Computed values

According to PBE, KCuZrS3 (Cmcm) (-1% biaxial strain in the (100) plane) has a strain energy of 1.596 meV per atom and an average in-plane stress (σ_xx + σ_yy)/2 (tensile > 0) of -1.052 GPa.
At the PBEsol level, HfNiGe (F-43m) (on the lattice of HfNiSn) shows a max. atomic spin moment m_s of 0.000 Bohr magnetons, a Poisson's ratio (Hill) of 0.205, a longitudinal wave velocity of the polycrystalline aggregate of 4.309 km s⁻¹, a S-wave velocity of the polycrystalline material of 2.624 km s⁻¹ and an elastic Debye temperature θ_D of 327.1 K.
According to LDA, Ba2ZrTiO6 (P4/mmm) (+2.4% uniaxial strain along [100], other dimensions held) has a computed bandgap of 2.10 eV. In the lab, unstrained Ba2ZrTiO6 (alloy, Pm-3m) shows a band gap of 3.3 eV (diffuse reflectance).
According to CHGNet 0.3.0 (machine-learned potential), SrFe2TiO6 (P4/mmm) has an incompressibility of 183 GPa.
According to PET-OMat-S+D3(BJ) (machine-learned potential), CuPt-ordered In2PAs (R3m) has a volume of 27.0 Å^3/atom.
At the r²SCAN level, Li2Au (I4/mcm) shows a computed bandgap of 0.00 eV.
At the GW (G0W0 from LDA) level, Cu2O (Pn-3m) shows a computed bandgap of 1.38 eV. Experiment gives Cu2O (Pn-3m) a band gap of 2.0 eV (cuprite).
At the PBE level, CaHfTa2O8 (P2) shows a density ρ of 7.720 g cm⁻³, a mean nearest-neighbour (NN) spacing of 1.983 angstrom, a cell parameter a of 4.962 angstrom, a length of lattice vector b of 5.845 angstrom, a cell length c of 5.259 angstrom and a conventional unit cell angle β of 92.28 degrees.
At the GW (G0W0 from PBE) level, KNaMgF4 (I4mm) shows a computed bandgap of 10.17 eV.
At the PBE+D3(BJ) level, Nb2WMoS8 (Pmm2) (-2% biaxial strain in the (010) plane) shows a volume of 17.4 Å^3/atom.
At the PBEsol level, Pt6GeAl (P4/mmm) (at 1.5 GPa) shows a cell parameter a of 3.881 angstrom, a cell length c of 7.797 angstrom, a density ρ of 17.95 g cm⁻³ and a mean nearest-neighbour (NN) spacing of 2.733 angstrom.
According to rigid-ion Morse (force field), Al4SnO8 (C2/m) (+1.5% biaxial strain in the (001) plane) has a strain energy of 5.464 meV per atom and an average in-plane stress (σ_xx + σ_yy)/2 (tensile > 0) of 5.661 GPa.
According to Stillinger-Weber (force field), Cd4SSeTe2 (P3m1) (+1% uniaxial strain along [0001]) has a strain energy of 0.697 meV per atom and a σ_uniaxial (tensile > 0) of 0.744 GPa.
According to MACE-MPA-0 (machine-learned potential), Ti2PbCN2 (P3m1) has a volume of 13.0 Å^3/atom.
According to PBE, MnNiP (P-62m) (+1.6% biaxial strain in the (0001) plane, other dimensions held) has a magnetic moment per atom of 0.81 μ_B/atom.
According to LDA, MgGeF4 (Pmn21) (remark: doubtful: it includes the strain energy of another functional's geometry) has a formation energy of -2.85 eV/atom.
According to PET-OMat-S (machine-learned potential), InAl6 (C2/m) has a wavenumber of the lowest-lying optical phonon at the Brillouin zone centre (negative if imaginary) of 43.26 cm⁻¹.
According to r²SCAN, ScBi2AlO6 (P-6m2) has an incompressibility of 160 GPa.
At the HSE06@PBE level, MgZnO2 (P-4m2) (at 8 GPa) shows a computed bandgap of 3.96 eV. Experiment gives Mg0.5Zn0.5O (alloy) a band gap of 4.5 eV (film, metastable solid solution).
At the rev-vdW-DF2 level, Li2NbSe2 (P-4m2) (P-4m2 order with 33% unlike pairs) shows a volume of 20.8 Å^3/atom.
According to LAK, beta-CsSnI3 has a m_e* of 0.13 m0.
According to PBE+D3, MgCdZnO3 (Cm) has a volume of 13.5 Å^3/atom.
According to PBEsol, rock-salt NbC (Fm-3m) has a volume of 11.0 Å^3/atom. As measured, it has a volume of 11.16 Å³/atom (diffraction).
At the PBEsol level, an atomically thin sheet of ZrSnN2Cl2 (-2% biaxial strain in its plane) shows a mean nearest-neighbour (NN) spacing of 2.279 angstrom, a thickness excluding van der Waals radii of 6.544 angstrom, a min. N–1NN distance of 2.057 angstrom and a longest N bond length in the first coordination shell of 2.365 angstrom.
According to PET-OMat-S (machine-learned potential), TiWMoAl (F-43m) (remark: without LO-TO splitting) has a highest-frequency Γ mode without LO–TO splitting of 329 cm⁻¹.
At the PBE level, NiCu (Amm2) (remark: doubtful) shows a N(E) within ~0.4 eV of E_F of 0.930 states/eV per atom.
At the r²SCAN level, LiCO2 (P21/c) shows a hole conductivity effective mass (directional harmonic mean) of 1.766 m0.
At the LDA level, Mo2Ti3N5 (Immm) shows a computed bandgap of 0.00 eV.
According to PBEsol, InH2F (P4/mmm) (-0.75% uniaxial strain along [001]) has a volume of 15.0 Å^3/atom.
According to PBE0, Si2GeSn (Pmm2) (+1.5% shear strain between [100] and [001]) has a computed E_g^dir of 1.490 eV.
At the PBE level, wurtzite GaAs (+2.4% biaxial strain in the (0001) plane) shows a wavenumber of the lowest-lying optical phonon at the Brillouin zone centre (negative if imaginary) of 55.15 cm⁻¹.
At the optB86b-vdW level, TaWN2 (Pmm2) (Pmm2 order with 50% unlike pairs) shows a N(E) within ~0.4 eV of E_F of 0.387 states/eV per atom.